Computed values

With optB86b-vdW, we obtain for zinc-blende GaP (remark: without LO-TO splitting) an ω_max(Γ) of 350 cm⁻¹. Experiment gives it a highest zone-centre phonon of 364.2 cm⁻¹ (far-infrared ellipsometry).
With B3LYP, we obtain for monoclinic Cu₂GeS₃ a Debye temp. of 350 K. Experimentally, it has a Debye temperature of 252 K.
Calculations on Cs₂SnI₆ double perovskite with AM05 (remark: without LO-TO splitting) yield an ω_max(Γ) of 157 cm⁻¹.
Calculations on K₄Ge(P₂S₆)₂ (C2/c) with RPBE (remark: it relaxed far from the starting structure) yield a calculated smallest valence-to-conduction band separation at the same k-point of 2.38 eV.
Calculations on matlockite-type BaClF (P4/nmm) with SCAN yield an elastic tensor component C33 of 66.7 GPa, an elastic tensor component C44 of 23.0 GPa and an elastic tensor component C66 of 25.5 GPa. In experiments on it, the C33 is 65.6 GPa (sound velocities), the C44 is 20.4 GPa (sound velocities) and the C66 is 23.8 GPa (sound velocities).
With RPBE, we obtain for L12 ScAl₃ a ΔEf of -0.44 eV per atom. As measured, it has a formation enthalpy of -174 kJ/mol (L12 ordered cubic, 300 K).
With PBE+D3, we obtain for ZrSnS₃ (Pnma) a cell volume per atom of 23.1 Å³ per atom. Experiment gives it a volume of 23.63 Å³/atom (295 K, diffraction).
With revPBE, we obtain for cubic AlN (F4̄3m) a ΔEf of -1.21 eV per atom. In the lab, AlN (P63mc) shows a formation enthalpy of -318 kJ/mol, or -1.648 eV/atom (298.15 K).
Calculations on cubic perovskite TlMnCl₃ (Pm3̄m) with LDA yield a spin moment at the Mn site of 4.00 μB. In the lab, TlMnCl3 (phase not stated) shows an ordered moment of 4.7 μB (for Mn, 4.2 K, neutron diffraction).
With PBEsol-1/2, we obtain for CsSbS₂ (P2₁/c) (cell and ions relaxed in r2SCAN+rVV10) a calculated bandgap energy of 2.52 eV.
With HSE, we obtain for VCo₃ (P6₃/mmc) a spin moment at the V site of 2.43 μB and a spin moment at the Co site of 2.13 μB.
With mBJ, we obtain for Sm₄GaSbS₉ (Aea2) (structure relaxed at the r²SCAN level) (remark: 4f levels left out) a calculated smallest valence-to-conduction band separation at the same k-point of 2.92 eV. Experiment gives it a band gap of 2.23 eV (orthorhombic).
With vdW-DF-cx, we obtain for δ-MoN (P6₃mc) a cell volume per atom of 9.9 Å³ per atom. Experiment gives it a volume of 10.01 Å³/atom (diffraction).
With BEEF-vdW, we obtain for C15 TaV₂ a unit cell dimension a of 7.136 Å. Measurements on it find a = 7.16 Å (diffraction).
Calculations on NaH (Fm-3m) with GGA-PBE yield a unit cell dimension a of 4.834 Å. Experiment gives NaH (Fm-3m) a = 4.89 Å (rock salt).
Calculations on L12 Ni₃Al with PBE+D3 yield an elastic tensor component C33 of 270 GPa, an elastic tensor component C44 of 149 GPa and an elastic tensor component C66 of 149 GPa. Measurements on it find a C44 of 125.8 GPa (cubic L12, single crystal).